Task: estimate the HSE06+BSE result for CdMgSe2 (space group Amm2) (ε_biax = +1% in the (100) plane).
Answer: median energy of the optical transitions 5.134 eV

Q: What does MACE-MPA-0 (machine-learned potential) give for AlCd3Ni4 (space group I4/mmm)?
A: The volume is 14.6 Å³/atom.

Q: What does DFT-LDA give for CCrN2V2 (space group Fmmm)?
A: The net magnetic moment is 0.00 μB/atom.

Q: What does PET-OMAD-S+D3(BJ) (machine-learned potential) give for C2HCl5 (space group P21/c)?
A: The formation energy is -0.30 eV/atom.

Task: estimate the DFT-LDA result for CoCu (space group Pmma).
Answer: density of states within about 0.2 eV of the Fermi level 0.993 states/eV per atom, mean Fermi velocity 2.582 10⁵ m/s, spin polarisation near the Fermi level -66.08 % and largest spin moment on one atom 1.608 μB

Q: What does MS-B86bl give for I6K2MgPb (space group Fm-3m)?
A: The mean electron effective mass is 0.27 m_e.

Q: What does DFT (PBEsol) give for Cl3FK2V (space group Immm) (non-spin-polarized)?
A: The volume is 21.3 Å³/atom.

Task: estimate the DFT (PBEsol) result for CoIrSc2 (space group Fm-3m).
Answer: density of states within about 0.4 eV of the Fermi level 0.408 states/eV per atom, spin polarisation near the Fermi level 14.65 %, largest spin moment on one atom 0.460 μB and energy relative to the P4/mmm order with 67% unlike pairs -15.97 meV/atom

Task: estimate the MS2 result for Li2SiSeO6 (space group R3).
Answer: volume 9.2 Å³/atom

Q: What does r2SCAN meta-GGA give for AuF6GaNa2 (space group C2/m)?
A: The volume is 14.0 Å³/atom.

Task: estimate the DFT (PBEsol) result for CuGaS6Ti2 (space group R3) (remark: doubtful: the gap is so narrow that the bands may be inverted).
Answer: hole mass (harmonic mean over directions) 0.634 m_e

Q: What does r2SCAN meta-GGA give for CoNi2Si8V (space group R-3m) (at p = 6 GPa)?
A: The volume is 12.9 Å³/atom.

Q: What does r2SCAN meta-GGA give for Al5As3InSb3 (space group P3m1)?
A: The hole mass (harmonic mean over directions) is 0.234 m_e, the shear modulus (Hill average) is 34.95 GPa, the Young's modulus (Hill average) is 88.10 GPa, the elastic constant C11 is 113.0 GPa and the elastic constant C12 is 37.35 GPa.

Q: What does AM05 give for Pb3HgSnS5 (space group R3m)?
A: The volume is 24.7 Å³/atom.

Task: estimate the mBEEF result for silver gallium ditelluride (space group R3m) (remark: doubtful: it includes the strain energy of another functional's geometry).
Answer: energy relative to the P-4m2 order 66.46 meV/atom

Task: estimate the HSE06 hybrid DFT result for RbNa2MnO4 (space group I-4).
Answer: net magnetic moment 0.25 μB/atom

Task: estimate the r2SCAN+D3(BJ) result for C7H5NS5 (space group P-1) (-0.5% [100] uniaxial strain).
Answer: volume 13.7 Å³/atom

Task: estimate the SevenNet-l3i5 (machine-learned potential) result for Ag4ScSr2YZn4 (space group C2/m) (shear strain of +3.38% between the [001] and [010] directions).
Answer: energy relative to the unstrained cell 1.642 meV/atom and shear stress 0.665 GPa

Task: estimate the HSE06 hybrid DFT result for CoTaW6 (space group P4/mmm).
Answer: formation energy 0.08 eV/atom

Task: estimate the GLLB-SC result for SrAsP (space group Pna21).
Answer: hole mass (harmonic mean over directions) 1.606 m_e

Q: What does SevenNet-l3i5 (machine-learned potential) give for brownmillerite Sr2In2O5 (space group Ima2) (-0.8% biaxial strain in the (100) plane)?
A: The volume is 16.0 Å³/atom.
Experiment gives unstrained Sr2In2O5 (Ima2) a volume of 15.46 Å³/atom (diffraction).

Q: What does r2SCAN meta-GGA give for Rb2ScRuO6 (space group Fm-3m)?
A: The formation energy is -1.91 eV/atom.

Task: estimate the r2SCAN+rVV10+SOC result for potassium monouranate (space group I4/mmm) (ε_biax = +3% in the (100) plane).
Answer: computed smallest direct gap 1.922 eV

Task: estimate the PET-OMat-S (machine-learned potential) result for ThFe2Si2 (space group I4/mmm) (-3.6% uniaxial strain along [100]).
Answer: energy relative to the unstrained cell 12.97 meV/atom and uniaxial stress, positive in tension -7.175 GPa

Q: What does r2SCAN meta-GGA give for Hg2MgTe6Zn3 (space group C2) (ε_biax = -1.6% in the (001) plane)?
A: The hole mass (harmonic mean over directions) is 0.225 m_e, the energy relative to the unstrained cell is 2.740 meV/atom and the mean in-plane stress, positive in tension is -0.863 GPa.

Task: estimate the DFT (PBEsol) result for Br2Cl4Rb2Te (space group I4/mmm) (remark: without LO-TO splitting).
Answer: highest zone-center phonon frequency 272 cm-1

Q: What does HSE06 hybrid DFT give for AuO2Rh (space group R-3m) (shear strain of +5.4% between the [1-100] and [0001] directions) (remark: doubtful: two programs disagree under PBEsol)?
A: The extinction coefficient at 193 nm is 1.754.

Task: estimate the HSE06 hybrid DFT result for CrN4Ti4 (space group I4/m) (ε_biax = +1.2% in the (001) plane).
Answer: density of states within about 0.2 eV of the Fermi level 0.331 states/eV per atom, spin polarisation near the Fermi level -0.98 % and largest spin moment on one atom 2.786 μB

Q: What does SG4 give for Ag2Ba (space group P6/mmm)?
A: The density of states within about 0.2 eV of the Fermi level is 0.406 states/eV per atom, the mean Fermi velocity is 5.721 10⁵ m/s, the shear modulus (Hill average) is 16.68 GPa, the Young's modulus (Hill average) is 43.50 GPa, the elastic constant C11 is 73.91 GPa and the elastic constant C12 is 41.13 GPa.

Q: What does DFT (PBEsol) give for Mg5Zr4 (space group I4/mmm) (+2% biaxial strain in the (110) plane)?
A: The density of states within about 0.2 eV of the Fermi level is 0.733 states/eV per atom, the energy relative to the unstrained cell is 4.475 meV/atom and the mean in-plane stress, positive in tension is 1.565 GPa.

Q: What does evGW0@r2SCAN give for zinc-blende cadmium(II) selenide (space group F-43m) (ε_biax = +0.8% in the (110) plane)?
A: The computed band gap is 1.57 eV.
As measured, unstrained CdSe (zincblende, F-43m) has a band gap of 1.7 eV (300 K).

Task: estimate the DFT (PBEsol) result for B2Co2LaO3Y2 (space group I4/mmm).
Answer: density of states within about 0.2 eV of the Fermi level 0.358 states/eV per atom